formula; symmetry; case; theory; remark; result; observed
FeSb2; I4/mcm, No. 140; -; hybrid DFT (HSE06); -; net magnetic moment 1.00 μB/atom; -
TiIr7; Fm-3m, No. 225; (001) plane strained biaxially by -1%; hybrid DFT (HSE06); -; calculated band gap 0.00 eV; -
MgAu4Sn; F-43m, No. 216; -; rSCAN; doubtful: it includes the strain energy of another functional's geometry; formation energy -0.12 eV/atom; -
TaV; P4/nmm, No. 129; 4/4 superlattice; DFT (PBEsol); -; density of states within about 0.4 eV of the Fermi level 1.396 states/eV per atom; -
ordered Hf1.5Zr0.5ZnN; Cm, No. 8; -; r2SCAN+SOC; -; density of states within about 0.4 eV of the Fermi level 0.383 states/eV per atom; -
CuAlCOCl4; P-1, No. 2; under uniaxial strain of +1% in the [100] direction, other dimensions fixed; r2SCAN+D3(BJ); doubtful: the cell may not be fully relaxed; calculated band gap 4.06 eV; -
ordered In0.75Ga0.25P0.25As0.75; R3m, No. 160; -; DFT (PBEsol); -; lowest optical phonon at the zone centre (negative if imaginary) 36.04 cm⁻¹; -
CdSbO2F; P2_1/m, No. 11; (100) plane strained biaxially by +0.5%; rVV10; without LO-TO splitting; highest zone-center phonon frequency 613 cm-1; -
Ba2GaO4; I4/mmm; -; DFT (r2SCAN); doubtful; "resistivity from phonons at 300 K (in the basal plane) 89.26 μΩ cm; resistivity from phonons at 300 K (along c) 94.63 μΩ cm; electron-phonon coupling constant λ 0.343; electrons' mean free path at 300 K 2.148 nm"; -
Zn2GaAl2; I4/mmm; -; DFT (PBEsol); -; "density of states within about 0.2 eV of the Fermi level 0.308 states/eV per atom; Drude plasma energy (mean over directions) 8.210 eV; Drude plasma energy (in the basal plane) 9.070 eV; Drude plasma energy (along c) 6.137 eV; resistivity times mean free path, ρλ (mean over directions) 9.498 10⁻¹⁶ Ω m²; resistivity times mean free path, ρλ (in the basal plane) 7.959 10⁻¹⁶ Ω m²"; -
Y2ScCu; P4mm, No. 99; -; DFT (PBEsol); without LO-TO splitting; highest zone-center phonon frequency 183 cm-1; -
antiperovskite Sr3NSb; Pm-3m, No. 221; (001) plane strained biaxially by -1%; DFT (PBEsol); -; "energy relative to the unstrained cell 2.261 meV/atom; mean in-plane stress, positive in tension -1.309 GPa"; -
ordered Ga0.25Al0.75P0.75Sb0.25; Cm, No. 8; ε_[010] = -3%, uniaxial; GFN1-xTB (tight binding); -; volume 22.1 Å³/atom; -
BiSb3STe5; Pm, No. 6; ε_[001] = +2.4%, uniaxial; TM; -; calculated band gap 0.37 eV; -
KNaPH; P3m1, No. 156; -; DFT (PBEsol); -; "lowest optical phonon at the zone centre (negative if imaginary) 78.92 cm⁻¹; mean electronic relative permittivity 4.991; long-wavelength refractive index (mean over directions) 2.234"; -
NaLiNb2S4; P-3m1; -; DFT (PBEsol); -; elastic Debye temperature 472.2 K; -
Ag2HgGeS4; I-42m, No. 121; (001) plane strained biaxially by -2%; DFT (PBEsol); without LO-TO splitting; highest zone-center phonon frequency 374 cm-1; -
pyrite-type SiO2; Pa-3, No. 205; -; DFT (r2SCAN); without LO-TO splitting; highest zone-center phonon frequency 834 cm-1; SiO2 (rutile (stishovite), P42/mnm): highest zone-centre phonon = 967 cm⁻¹ (Raman scattering)
Na2AcYTe2S2; P2/m, No. 10; -; r2SCAN+D3(BJ); -; formation energy -1.82 eV/atom; -
B3N2P; C222, No. 21; -; DFT (r2SCAN); -; mean electron effective mass 0.36 m_e; -
Cu3InC; Pm-3m, No. 221; -; SevenNet-l3i5 (machine-learned potential); -; "shear modulus (Hill average) 17.83 GPa; Young's modulus (Hill average) 51.30 GPa; elastic constant C11 215.6 GPa; elastic constant C12 100.8 GPa; elastic constant C44 5.88 GPa; Poisson's ratio (Hill average) 0.439"; -
PdAuIn4; P4/mmm, No. 123; -; DFT-LDA; -; density of states within about 0.2 eV of the Fermi level 0.345 states/eV per atom; -
Ga2AlSb3; P6_3mc, No. 186; -; WC; -; calculated smallest direct gap 0.205 eV; -
CaClI; C2/m, No. 12; ε_[001] = +3%, uniaxial; SevenNet-l3i5+D3(BJ) (machine-learned potential); -; lowest optical phonon at the zone centre (negative if imaginary) 37.49 cm⁻¹; -
YInSc2Ga2N6; Cm, No. 8; -; DFT (r2SCAN); -; hole mass (harmonic mean over directions) 1.541 m_e; -
KLaO2; P6_3/mmc, No. 194; -; r2SCAN+D3(BJ)-ATM; doubtful; hole mass (harmonic mean over directions) 1.792 m_e; -
gahnite (ZnAl2O4); -; under uniaxial strain of -2.25% in the [111] direction, other dimensions fixed; DFT (r2SCAN); -; "lowest optical phonon at the zone centre (negative if imaginary) 196.7 cm⁻¹; mean electronic relative permittivity 3.205; long-wavelength refractive index (mean over directions) 1.790; birefringence (extraordinary less ordinary index) -0.012"; unstrained ZnAl2O4 (gahnite, Fd-3m): refractive index = 1.8 (at 589 nm, approximate value)
Cu3Sn; Immm, No. 71; -; DFT-LDA; -; density of states within about 0.4 eV of the Fermi level 0.262 states/eV per atom; -
MnSn2; P4/mmm, No. 123; -; rSCAN; not the ground state; net magnetic moment 1.29 μB/atom; -
Ca4Co; Pm-3m, No. 221; -; hybrid DFT (HSE06); -; "Poisson's ratio (Hill average) 0.244; longitudinal speed of sound in a polycrystal 4.736 km/s; transverse speed of sound in a polycrystal 2.757 km/s; elastic Debye temperature 281.0 K"; -
ordered Mg0.25Cd0.25Hg0.5S; I-42m, No. 121; -; DFT (PBEsol); doubtful; static dielectric constant 13.6; -
ordered MgGe0.5Si0.5As2; I-4, No. 82; -; CAM-B3LYP; -; calculated band gap 4.40 eV; -